Computed values

| compound | space group | method | result | lab value |
|---|---|---|---|---|
| Na2Pt2In | P4/mbm | r2SCAN meta-GGA | net magnetization 0.0 Bohr magnetons per atom | - |
| monoclinic silver carbonate | - | r²SCAN+D4 | net magnetization 0.0 Bohr magnetons per atom | - |
| NaSrAgC4 | Cmcm | r2SCAN meta-GGA | volume per atom 20 Å³/atom | - |
| RuGd₃ | Pnma | r2SCAN meta-GGA | density ρ 8.69 g cm⁻³; energy above the convex hull of competing phases -1 meV per atom; atomization energy per atom 4.82 eV atom⁻¹; DOS at E_F 0.78 per eV per atom | - |
| Ag5SbS4 | Cmc21 | r2SCAN meta-GGA | volume per atom 21 Å³/atom | volume = 20.87 Å³/atom (diffraction) |
| Re₂Gd₂I | P6₃/mmc | r²SCAN+rVV10 | E_f -0.5 eV atom⁻¹ | - |
| Co₅Li₄O₁₀ | C2/m | r²SCAN+U | volume per atom 8 Å³/atom | - |
| PtHgRb₂Cl₆ | I4/mmm | r2SCAN meta-GGA | E_f -1.3 eV atom⁻¹ | - |